First-principles data

* LaIrGeN [P4/nmm]: PBEsol elastic constant C33 308.8 GPa, elastic constant C44 70.35 GPa, Poisson's ratio (Voigt–Reuss–Hill average) 0.301, longitudinal wave velocity of the polycrystalline aggregate 5.001 km/s, S-wave velocity of the polycrystalline material 2.666 km/s, elastic-constant Debye temperature TD 344.0 K
* LiZn2InO4 [I-42m]: AM05 direction-averaged hole mass mh (harmonic mean) 0.657 m_e
* In4P2AsSb [I-42m]: PBEsol elastic constant C44 34.87 GPa, Poisson's ratio (Voigt–Reuss–Hill average) 0.296, HV (empirical estimate) 4.031 GPa, longitudinal wave velocity of the polycrystalline aggregate 4.173 km/s, S-wave velocity of the polycrystalline material 2.248 km/s, elastic-constant Debye temperature TD 245.4 K
* CdP2 [I4_122]: HSE06 computed band-gap energy 1.4 eV; vs measured: CdP2 (phase not stated): band gap 1.93 eV (approximate)
* AgCu5Si [P4/mmm]: PBEsol bulk modulus B0 141 GPa
* LiLuCaS3 [C2/m]: GAM electron band mass 0.43 m_e
* ordered Pd4AuAl0.5In0.5 [P-1]: r²SCAN mean bond length at the Al site for 12-fold coordination 2.768 Å
* ordered YSi0.5Ge1.5 [C222_1]: PET-OMAD-S (machine-learned potential) polycrystalline shear modulus in the Voigt-Reuss-Hill approximation 23.64 GPa, aggregate Young's modulus Y (VRH) 64.41 GPa, frequency of the highest optical mode at Γ in the computed cell 345.2 cm^-1, YSi2–YGe2 mixing energy (I41/amd endmembers as reference) 8.252 meV/atom, Poisson's ratio (Voigt–Reuss–Hill average) 0.362, longitudinal wave velocity of the polycrystalline aggregate 4.378 km/s
* Ru3Ti [Pm-3m], at the lattice parameters of TiCo3: WC wavenumber of the lowest-lying optical phonon at the Brillouin zone centre (negative if imaginary) 231.9 cm^-1
* Cu2AgRu3 [P4/mmm]: HSE06 V/N 14 Å^3/atom
* NiSiGe [F-43m]: HSE06 computed band-gap energy 0.0 eV
* PdRuZr4 [P4/mmm]: PBEsol DOS near EF (about ±0.2 eV) 0.796 states/eV per atom, polycrystalline shear modulus in the Voigt-Reuss-Hill approximation 58.73 GPa, aggregate Young's modulus Y (VRH) 154.9 GPa, elastic constant C11 239.8 GPa, elastic constant C12 97.40 GPa, elastic constant C13 111.0 GPa
* ZnCo2Ge [Cmmm]: r²SCAN cell length a 4.022 Å, lattice parameter b 4.028 Å, cell parameter along the c axis 5.668 Å, theoretical density 9.253 g cm⁻³, ⟨dNN⟩ 2.436 Å, mean bond length at the Ge site for 8-fold coordination 2.412 Å
* L1₂-ordered AgPd3, biaxially strained by -1.5% in the (001) plane: EAM (force field) V/N 15 Å^3/atom
* Pt3CoCa2 [C2/m]: HSE06 total magnetic moment per atom 0.0 Bohr magnetons per atom
* In2Pd [Fm-3m]: PBEsol formation enthalpy -0.4 eV atom⁻¹
* ordered In0.125Sc0.125Al0.75N [P3m1]: evGW0@r2SCAN computed band-gap energy 2.8 eV
* ZnIrFeHf [F-43m]: r2SCAN+rVV10 V/N 15 Å^3/atom
* Ti2AuC [R3m]: PBEsol ρ(300 K) 79 μΩ·cm
* Ag4Rh [I4/m], -2.4% uniaxial deformation along [001]: r²SCAN (remark: without LO-TO splitting) maximum zone-center phonon frequency (no LO-TO splitting) 170 cm^-1
* ordered In0.25Ga0.75P0.75As0.25 [Cm]: HSE06 (remark: doubtful: it includes the strain energy of another functional's geometry) formation enthalpy -0.4 eV atom⁻¹
* NbBiO4 [C2/c], biaxially strained by -2% in the (001) plane: MACE-MPA-0 (machine-learned potential) V/N 13 Å^3/atom; vs measured: unstrained NbBiO4 (P-1): volume 13.55 Å³/atom (diffraction)
* AlY3GeO8 [Cm]: optPBE-vdW (remark: doubtful: it includes the strain energy of another functional's geometry) formation enthalpy -3.0 eV atom⁻¹
* TaHfScO6 [P4_2nm]: r²SCAN (remark: without LO-TO splitting) maximum zone-center phonon frequency (no LO-TO splitting) 836 cm^-1